Hf$_4$ZrTiN$_2$ (Cmmm), 2 + 2 superlattice by HISS -> calculated E$_g$ 0.00 eV
InSb$_2$Se, free-standing 2D crystal, two layers, turned 180°, Sb over Se by optB86b-vdW -> calculated E$_g$ 0.00 eV
KGdS$_2$ (R-3m) by HSE06 hybrid DFT (remark: doubtful: the k-points may have missed a band edge, or a crossing of bands) -> calculated E$_g$ 3.05 eV [experimental value: KGdS2 (R-3m): optical gap 3.76 eV (at room temperature, from photoluminescence excitation spectra, on an Eu-doped single crystal)]
ordered Zr$_{0.5}$Hf$_{0.5}$O$_2$ (I4$_1$/a) by DD-RSH-CAM (remark: doubtful: a label or description may not fit the structure that was computed) -> calculated E$_g$ 6.91 eV
PbAt$_2$, free-standing 2D crystal, two layers, parallel, At over a deeper At by HSE12 -> calculated E$_g$ 2.71 eV
Ag$_2$AsPSe$_2$ (P2$_1$/m), 1 + 1 superlattice by LAK -> calculated E$_g$ 0.00 eV
AlGaTeSSe (Cc), 1 + 1 superlattice by DFT-LDA -> calculated E$_g$ 1.67 eV
Ti$_4$ZnRh (P4/mmm), 1 + 1 superlattice by PBEsol+SOC -> calculated E$_g$ 0.00 eV